Cu2CdSnSeTe3 (Cm), +1.5% uniaxial strain along [010] by DFT-PBEsol → atomic volume 28.1 Å3/atom
HgMg4SSe4 (R3m) by DFT-HSE06 → atomic volume 26.2 Å3/atom
LiMgPtSn (F-43m) by PET-OMAD-S (machine-learned potential) → atomic volume 16.5 Å3/atom [expt.: volume 16.36 Å³/atom (diffraction)]
RbLiZrF6 (P312) by DFT-PBEsol → atomic volume 17.2 Å3/atom
Mg2PtAg (P4/mmm) by SevenNet-l3i5 (machine-learned potential) → atomic volume 17.1 Å3/atom
CrB-type scandium monosilicide, uniaxial [010] strain of -1% by DFT (LDA) → atomic volume 17.1 Å3/atom
Ca3SiO (Imma) by DFT (LDA) → atomic volume 19.6 Å3/atom [expt.: Ca3SiO (Pnma): volume 20.98 Å³/atom (diffraction)]
Gd6TeO12 (R-3) by DFT-HSE06 → atomic volume 14.2 Å3/atom
PbGe3O8 (P2/m) by r²SCAN+rVV10 → atomic volume 10.3 Å3/atom
Zr5ScC3 (Cm) by PET-OMat-S (machine-learned potential) → atomic volume 17.4 Å3/atom
InBiS2 (R3m) by rSCAN → atomic volume 27.6 Å3/atom
Rb4HClBr2 (P2/m) by DFT-HSE06 → atomic volume 37.7 Å3/atom
CsRb2Na3P2 (R-3m) by PBEsol+D3(BJ) → atomic volume 32.2 Å3/atom
ZnPbF6 (R-3) by optPBE-vdW → atomic volume 14.2 Å3/atom [expt.: volume 13.86 Å³/atom (diffraction)]
rhombohedral nickel carbide by DFT (LDA) → atomic volume 9.3 Å3/atom
MgScRhSn (F-43m) by r²SCAN+rVV10 → atomic volume 18.4 Å3/atom